Calculations on Al replacing vanadium (Al_V) in molybdenum vanadium sulfide MoVS₄ in P3̄m1 (16.7% Al-doped) with PBE+D3(BJ) yield a unit-cell parameter a of 3.156 Å, a cell length c of 23.66 Å, a mean dopant-site bond length (CN = 6) of 2.421 Å and a ΔV_atom/V_atom of 0.958 %.
With PBE, we obtain for Ga replacing Si (Ga_Si) (next to 4 Si) in SiGe in P6̄m2 (1-in-16 replacement) a unit-cell parameter a of 3.956 Å, a cell length c of 13.10 Å, a mean dopant-site bond length (CN = 4) of 2.433 Å and a ΔV_atom/V_atom of 0.559 %.
With PBE, we obtain for Br substituting for S (next to 3 Sn) in MoSn3S8 in R-3m (12.5% Br) a unit-cell parameter a of 7.721 Å, a cell length c of 17.64 Å, a mean dopant-site bond length (CN = 3) of 2.967 Å and a ΔV_atom/V_atom of 5.231 %.
Calculations on Pb₂RbPBr₂ in P6̄m2 with r2SCAN yield a unit-cell parameter a of 4.253 Å and a cell length c of 12.50 Å.
As measured, LiBO2 (I-42d) has a = 4.196, c = 6.511 Å (X-ray diffraction). As measured, LiBO2 (phase not stated) has a density of 2.18 g/cm³ (298 K, monoclinic). Calculations on γ-lithium metaborate with PBE yield a unit-cell parameter a of 4.213 Å, a cell length c of 6.611 Å, a crystallographic density Dx of 2.816 g cm⁻³, a nearest-neighbor distance averaged over all atoms of 1.613 Å and a minimum distance between any two atoms of 1.495 Å.
Calculations on SnSi₂CGe₂ in P1 with r2SCAN yield a unit-cell parameter a of 3.754 Å, a b-axis lattice constant of 7.579 Å and a cell length c of 8.522 Å.
With PBE+D3(BJ), we obtain for PdTeSe in P3m1 a unit-cell parameter a of 3.915 Å and a cell length c of 14.61 Å.
Calculations on Al replacing Zn (Al_Zn) (site 1 of 2) in magnesium zinc oxide MgZnO₂ in Ama2 (1-in-8 replacement) with PBE yield a unit-cell parameter a of 6.565 Å, a b-axis lattice constant of 7.870 Å, a cell length c of 7.937 Å, a mean dopant-site bond length (CN = 4) of 1.815 Å and a ΔV_atom/V_atom of -0.073 %.
With PBEsol, we obtain for intermetallic MoAg in P2₁/m a unit-cell parameter a of 2.699 Å, a b-axis lattice constant of 4.087 Å and a cell length c of 5.818 Å.
With PBEsol, we obtain for HfZrO4 in Pmma a unit-cell parameter a of 6.454 Å, a b-axis lattice constant of 3.986 Å and a cell length c of 9.647 Å.
Calculations on the aluminum indium arsenide AlIn₅As₆ in Cm with PBEsol yield a unit-cell parameter a of 7.370 Å, a b-axis lattice constant of 12.77 Å, a cell length c of 7.375 Å, a crystallographic density Dx of 5.332 g cm⁻³, a nearest-neighbor distance averaged over all atoms of 2.561 Å and a lattice parameter β (conventional cell) of 109.4 °.
With PBEsol, we obtain for C substituting for N (next to 3 Sc and 3 Y) in YSc2In2N5 in R-3m (6.67% C) a unit-cell parameter a of 3.287 Å, a cell length c of 39.90 Å, a mean dopant-site bond length (CN = 6) of 2.356 Å and a ΔV_atom/V_atom of 0.729 %.
Calculations on Pb replacing In (Pb_In) in indium gallium aluminum oxide InGaAl₂O₆ in R3 (1-in-4 replacement) with PBE yield a unit-cell parameter a of 5.082 Å, a cell length c of 13.79 Å, a mean dopant-site bond length (CN = 6) of 2.337 Å and a ΔV_atom/V_atom of 1.519 %.
With PBEsol, we obtain for GeSi₇ in Pm a unit-cell parameter a of 6.355 Å, a b-axis lattice constant of 3.845 Å and a cell length c of 6.657 Å.
Calculations on a (001) film of AuGa (about 13 Å thick) with PBEsol yield a unit-cell parameter a of 3.642 Å, a b-axis lattice constant of 6.077 Å, a nearest-neighbor distance averaged over all atoms of 2.604 Å and an out-of-plane distance between the outermost atoms of 11.33 Å.
With PBE, we obtain for Hf₃CN₂ in I4/mmm a unit-cell parameter a of 3.235 Å, a cell length c of 13.81 Å, a crystallographic density Dx of 13.22 g cm⁻³, a nearest-neighbor distance averaged over all atoms of 2.273 Å and a minimum distance between any two atoms of 2.258 Å.